First-principles data

the Hubbard-I limit (on PBEsol, with multiplets scaled to measurement) gives EuSO4 (I41/a) a f-ion oxidation state (Hubbard-I) of 2.